DFT results

| formula | symmetry | system | functional | remark | result | experimental value |
|---|---|---|---|---|---|---|
| monoclinic ordered In0.5Ga0.5N | Cm | -2.25% biaxial strain in the (010) plane, other dimensions held | MACE-MPA-0 (machine-learned potential) | - | energy relative to the unstrained cell 13.93 meV/atom; mean in-plane stress, positive in tension -7.559 GPa | - |
| cubic TaHf2 | Fd-3m | - | MACE-MPA-0 (machine-learned potential) | - | volume 20.5 Å³ per atom | - |
| Ca3FeGaO6 | R-3c | - | PBE+U | - | volume 12.1 Å³ per atom | - |
| monoclinic CrMn2Se3 | C2/m | - | MACE-MPA-0 (machine-learned potential) | without LO-TO splitting | highest zone-center phonon frequency 189 cm⁻¹ | - |
| monoclinic MnSiCO | Cm | +1.5% biaxial strain in the (001) plane | PBE | - | mean electron effective mass 1.61 electron masses | - |
| rhombohedral Ti3C2 | R3m | +1% biaxial strain in the (0001) plane | optB86b-vdW | - | calculated band gap 0.00 eV | - |
| LaLuF6 | P2/m | - | PBEsol | - | lowest optical phonon at the zone centre (negative if imaginary) -74.57 cm⁻¹ | - |
| tetragonal ordered Al0.5Sc0.25In0.25N | I-4m2 | - | PBEsol | - | lowest optical phonon at the zone centre (negative if imaginary) -75.66 cm⁻¹ | - |
| rhombohedral yttrium orthoaluminate (YAlO3) | R-3c | +1% biaxial strain in the (0001) plane | PET-MAD-S 1.6 (machine-learned potential) | - | volume 10.3 Å³ per atom | unstrained YAlO3 (P63/mmc): volume = 12.34 Å³/atom (diffraction) |
| monoclinic Lu4O3S3 | Cm | - | RPBE | - | calculated band gap 2.06 eV | - |
| tetragonal zirconium oxide (ZrO2) | P42/nmc | -2.25% uniaxial strain along [110], other dimensions held | GW (G0W0 from PBE) | - | calculated smallest direct gap 5.635 eV | ZrO2 (tetragonal, P42/nmc): smallest direct gap = 5.87 eV (film, nanostructure, 5 nm layers in Al2O3 nanolaminate, Al2O3 absorption subtracted, optical transmission and reflection) |
| β-CuBr | P63mc | - | GW (G0W0 from LDA) | - | calculated band gap 1.29 eV | CuBr (cubic, F-43m): band gap = 2.94 eV (300 K, direct) |
| Mo3S5Se | - | atomically thin sheet | HSE06 | doubtful | ionization potential 6.07 eV | - |
| yttrium sesquiselenide (Y2Se3) | - | atomically thin sheet | HSE06@PBE | - | calculated smallest direct gap 3.506 eV | - |
| cubic ordered Sc0.75In0.25N | Pm-3m | - | PBE | - | mean electron effective mass 0.31 electron masses | - |
| rhombohedral HfTa4C2N3 | R3m | at 8 GPa | r2SCAN+rVV10 | - | calculated band gap 0.00 eV | - |